Simulation summary

r2SCAN predicts that ZnLaC [C2/m, No. 12] has a nearest neighbours (C–C) of 1.31 Å, a nearest neighbours (Zn–Zn) of 2.44 Å and a nearest neighbours (La–C) of 2.54 Å.
r2SCAN gives AsSe$_6$IF$_6$ [P2/c, No. 13] a r2SCAN gap without the coupling of 1.74 eV.
r2SCAN gives SnTiCs$_2$O$_4$ [Pmmn, No. 59] an electron effective mass of 1.10 electron masses.
r2SCAN+U gives IrCe$_4$Br$_5$ [C2/m, No. 12] a states at the Fermi level per eV per atom of its element (Ce 5d) of 0.28, a states at the Fermi level per eV per atom of its element (Ce 4f) of 0.036, a states at the Fermi level per eV per atom of its element (Ir 5d) of 0.023 and a states at the Fermi level per eV per atom of its element (Br 4p) of 0.010.
r2SCAN+U gives AmFeMnBiO$_6$ [P2$_1$, No. 4] a sizes of spin moments (with spin-orbit coupling, Mn) of 2.74 μB, a sizes of spin moments (with spin-orbit coupling, Fe) of 3.33 μB, a sizes of spin moments (with spin-orbit coupling, Am) of 5.22 μB and a net spin moment (with spin-orbit coupling) of 1.17 μB per formula unit.
r2SCAN gives BaCd(SO4)2 [C2/m] an electron density of states mass of 0.59 m_e, an effective density of conduction states at 300 K of 1.1e+19 per cm³, a distance to the next conduction band of 1.53 eV, a hole mass of 4.4 m_e, a hole density of states mass of 5.4 m_e and an effective density of valence states at 300 K of 3.2e+20 per cm³.
r2SCAN+rVV10 gives In$_2$K$_3$Sb$_3$ [Cmcm, No. 63] a formation energy of -0.50 eV per atom.
r2SCAN+U predicts that MoCeF$_6$ [P312, No. 149] has a site moments (Ce) of 0.95 μB and a site moments (Mo) of 1.76 μB.
r2SCAN predicts that SrAl2O4 [P6122] has a volume of 13.7 Å³ per atom. In the lab, SrAl2O4 (P21) shows a volume of 13.71 Å³/atom (diffraction).
r2SCAN+rVV10 shifted to the HSE06 gap predicts that C$_7$H$_{16}$N$_8$O$_4$S$_2$ [C2, No. 5] has an onset of direct absorption at 1 per μm of 4.32 eV, a calculated onset above band gap of 0.00 eV, an onset of direct absorption at 10 per μm of 4.56 eV, a direct absorption at 589 nm of 0.00 per μm and an efficiency of an ideal solar cell 0.5 μm thick by direct absorption of 0.0 %.
r2SCAN predicts that Mg3Ag2Zn [P4/mmm] has a mean Bader charge (Mg) of 1.55 e, a mean Bader charge (Ag) of -1.59 e and a mean Bader charge (Zn) of -1.47 e.
HSE06 predicts that NaPb2NpBr8 [P2/m] has a calculated least direct gap of 3.34 eV.
r2SCAN+U predicts that RhMnGeO$_6$ [P4$_2$nm, No. 102] has an elastic constant (C11) of 317 GPa, an elastic constant (C12) of 231 GPa, an elastic constant (C13) of 171 GPa, an elastic constant (C33) of 509 GPa, an elastic constant (C44) of 115 GPa and an elastic constant (C66) of 241 GPa.
r2SCAN predicts that Ag$_4$Ba$_3$Ge$_2$ [C2/m, No. 12] has an electrons per atom (filled shells, Ba 5p) of 6.0, a band centre from the Fermi level (filled shells, Ba 5p) of -13.72 eV, an electrons per atom (filled shells, Ag 4d) of 9.9, a band centre from the Fermi level (filled shells, Ag 4d) of -4.78 eV, an electrons per atom (filled shells, Ge 4s) of 1.7 and a band centre from the Fermi level (filled shells, Ge 4s) of -7.88 eV.
r2SCAN predicts that AuPd$_6$Fe$_5$ [Immm, No. 71] has a site moments (Au) of 0.07 μB.
r2SCAN gives MgP2 [P43212] a mean Bader basin volume (Mg) of 7.3 Å³ and a mean Bader basin volume (P) of 30.9 Å³.
r2SCAN predicts that Al$_2$Pt$_9$Nb [P4/mmm, No. 123] has a states at the Fermi level of 0.40 per eV per atom.
r2SCAN+rVV10 shifted to the HSE06 gap gives LiLaSe₂ [R-3m, rhombohedral] a refractive index at long wavelengths of 2.47, an electronic permittivity of 6.10, a refractive index at 589 nm of 2.66, a birefringence at long wavelengths of 0.089, a birefringence at 589 nm of 0.099 and an onset of direct absorption at 1 per μm of 3.21 eV.
r2SCAN+rVV10 predicts that Ni2SbTe2 [P63/mmc] has a resistivity times mean free path along worst axis of 37.7 ×10⁻¹⁶ Ω m².
r2SCAN predicts that Mg2Pd2Al [C2/c] has a plasma frequency of 4.64 eV, a rms Fermi velocity of 7.24 ×10⁵ m/s, a resistivity times mean free path of 18.5 ×10⁻¹⁶ Ω m², a lowest plasma frequency of 3.54 eV, a highest plasma frequency of 6.10 eV and a resistivity times mean free path along best axis of 12.0 ×10⁻¹⁶ Ω m².
r2SCAN gives Hf3Ni12Zn [P4/mmm] a volume of 12.2 Å³ per atom.
r2SCAN predicts that Pd$_3$SrGe [Imma, No. 74] has an interband ε2 (0.5 eV) of 31, an interband ε2 (0.75 eV) of 27, an interband ε2 (1 eV) of 20, an interband ε2 (1.25 eV) of 14, an interband ε2 (1.5 eV) of 15 and an interband ε2 (2 eV) of 16.
r2SCAN gives PtIr$_3$Sc$_2$Si$_4$ [P$\bar{4}$m2, No. 115] a mean Bader charge (Sc) of 1.69 e, a mean Bader charge (Ir) of -2.41 e, a mean Bader charge (Pt) of -1.39 e and a mean Bader charge (Si) of 1.31 e.
r2SCAN predicts that Pt$_3$Mg$_5$ [C2/m, No. 12] has a permittivity at 633 nm (ε1) of -9.3 and a permittivity at 633 nm (ε2) of 10.